{"formula": "NaSn3", "sg": "No. 221", "case": "-1.2% strain applied along the [001] axis", "xc": "MACE-MPA-0 (machine-learned potential)", "mean atomic volume [Å3/atom]": 26.5}
{"formula": "cubic BaF2", "sg": "Fm-3m", "xc": "GGA-PBE", "mean atomic volume [Å3/atom]": 21.0, "measured": "volume 19.86 Å³/atom (diffraction)"}
{"formula": "Cd4Te3Se", "sg": "No. 215", "xc": "PET-MAD-S 1.6 (machine-learned potential)", "mean atomic volume [Å3/atom]": 33.6}
{"formula": "GdPtHgZn", "sg": "F-43m", "xc": "GGA-PBE", "mean atomic volume [Å3/atom]": 20.5}
{"formula": "HfSiO4", "sg": "No. 216", "case": "-3.6% strain applied along the [111] axis", "xc": "PBE+D3(BJ)", "mean atomic volume [Å3/atom]": 23.1, "measured": "unstrained HfSiO4 (I41/amd): volume 10.73 Å³/atom (diffraction)"}
{"formula": "sinoite (Si2N2O)", "xc": "GGA-PBEsol", "mean atomic volume [Å3/atom]": 12.0, "measured": "volume 11.82 Å³/atom (diffraction)"}
{"formula": "CdZn6O7", "sg": "No. 12", "xc": "DFT-LDA", "mean atomic volume [Å3/atom]": 9.7}
{"formula": "IrSn4", "sg": "No. 68", "xc": "PET-OMat-S (machine-learned potential)", "mean atomic volume [Å3/atom]": 23.7, "measured": "IrSn4 (I41/acd): volume 22.66 Å³/atom (diffraction)"}
{"formula": "ScBa2NbO6", "sg": "No. 123", "case": "biaxial ε∥ = +0.8%, (001) plane", "xc": "r²SCAN", "mean atomic volume [Å3/atom]": 14.2}
{"formula": "Ba2SrHf3O9", "sg": "No. 65", "xc": "MACE-MPA-0 (machine-learned potential)", "mean atomic volume [Å3/atom]": 14.6}
{"formula": "MgZnO2", "sg": "P3m1", "xc": "PBE+D3", "mean atomic volume [Å3/atom]": 12.1}
{"formula": "Ga6AlAs7", "sg": "R3m", "case": "+1.5% uniaxial strain along [1-100]", "xc": "GGA-PBEsol", "mean atomic volume [Å3/atom]": 22.9}
{"formula": "HfZr2TaSi4", "sg": "No. 47", "case": "external pressure of 1.5 GPa", "xc": "GGA-PBEsol", "mean atomic volume [Å3/atom]": 16.7}
{"formula": "Cd6HgTe7", "sg": "R3m", "case": "+3% uniaxial strain along [0001]", "xc": "RPBE", "mean atomic volume [Å3/atom]": 38.7}
{"formula": "RbKTiCl6", "sg": "No. 216", "xc": "GGA-PBEsol", "mean atomic volume [Å3/atom]": 26.2}
{"formula": "T2-MgAl2C2", "sg": "No. 164", "case": "biaxial ε∥ = -2.4%, (11-20) plane", "xc": "GGA-PBEsol", "mean atomic volume [Å3/atom]": 11.0, "measured": "unstrained MgAl2C2 (P-3m1): volume 11.49 Å³/atom (298 K, diffraction)"}